Calculated properties

1. alpha-lithium gallate: PBE0 calculated band-gap energy 6.7 eV [experiment: LiGaO2 (Pna21): band gap 5.6 eV (powder, optical band gap)]
2. PbSb2O6-type CaSb2O6 in P-31m: DFT-r2SCAN formation energy per atom -2.1 eV atom⁻¹